First-principles data

Crystal & Space group & Case & experiment & Theory & Average volume per atom [Å3/atom] \\
\hline
magnesium tin selenide Mg4SnSe5 & No. 166 & - & - & r2SCAN meta-GGA & 21.9 \\
silver copper chloride AgCu2Cl4 & No. 111 & - & - & PET-MAD-S 1.6 (machine-learned potential) & 23.6 \\
C5H5N3O & P-1 & at 6 GPa & C5H5N3O (P-1) at ambient pressure: volume 9.55 Å³/atom (10 K, diffraction) & vdW-DF3-opt1 & 7.5 \\
Ni2AuTe6 & P-31m & - & - & DFT-LDA & 22.5 \\
S2TeZn3 & No. 186 & - & - & HSE06 hybrid DFT & 22.8 \\
calcium manganese oxide CaMn2O5 & No. 59 & [001] axis strained uniaxially by +2% & - & GGA-PBEsol & 10.4 \\
lithium magnesium nickel hydride Li2MgNi3H9 & No. 164 & under biaxial strain of -3% in the (0001) plane & - & GGA-PBEsol & 6.6 \\
Sb4TeSe3Cl4 & P3m1 & -1.6% biaxial strain in the (0001) plane & - & BEEF-vdW & 31.8 \\
B3Ca2N6NaSr2 & No. 69 & - & - & SevenNet-l3i5 (machine-learned potential) & 14.6 \\
cubic perovskite BaFeO3 & - & [111] axis strained uniaxially by -1.2% & unstrained BaFeO3 (R3m): volume 13.08 Å³/atom (293 K, diffraction) & r2SCAN meta-GGA & 12.2 \\
zirconium nickel gallium antimonide Zr2Ni4GaSb & No. 164 & [1-100] axis strained uniaxially by -2% & - & GGA-PBEsol & 14.8 \\
C5H5NTe3 & No. 2 & under biaxial strain of +1.2% in the (001) plane & - & r2SCAN+D3(BJ) & 15.1 \\